the Sc-Mg-Ga-Sn compound ScMgGaSn (Pmmm) was studied in DFT (r2SCAN), where its average volume per atom equals 20.3 Å³ per atom.
Measurements on TiOBr (Pmmn) find a volume of 18.77 Å³/atom (diffraction). Within r2SCAN+U+rVV10, TiOBr (Pmmn) is found to have an average volume per atom of 18.9 Å³ per atom.
Within DFT (r2SCAN), the Y-Pd-Zn compound Y₃Pd₂Zn₇ (R3̄m) is found to have an average volume per atom of 17.9 Å³ per atom.
Within DFT (r2SCAN), the molybdenum nickel boride MoNiB (P2₁/m) is found to have an average volume per atom of 10.2 Å³ per atom.
the barium yttrium molybdenum oxide Ba₂YMoO₆ (C2/m) was studied in r2SCAN+U, where its average volume per atom equals 14.9 Å³ per atom.
Within DFT (r2SCAN), Ce3ONSe2 (C2/m) is found to have an average volume per atom of 22.8 Å³ per atom.
the silver gold bromide AgAuBr₂ (C2/m) was studied in r2SCAN+rVV10, where its average volume per atom equals 27.0 Å³ per atom.
TlGeVTe₃ (P2₁/m) was studied in r2SCAN+rVV10, where its average volume per atom equals 29.3 Å³ per atom.
the cobalt protactinium osmium oxide Co₂PaOsO₈ (Cmmm) was studied in r2SCAN+U, where its average volume per atom equals 11.7 Å³ per atom.
Within r2SCAN+U, the sodium manganese chromium oxide Na₂MnCr₂O₆ (C2/m) is found to have an average volume per atom of 10.9 Å³ per atom.
the Sr-Mg-In compound Sr₆Mg₂In (Fmmm) was studied in DFT (r2SCAN), where its average volume per atom equals 42.3 Å³ per atom.
Within DFT (r2SCAN), the titanium gallium nitride Ti₂GaN (R3m) is found to have an average volume per atom of 12.9 Å³ per atom.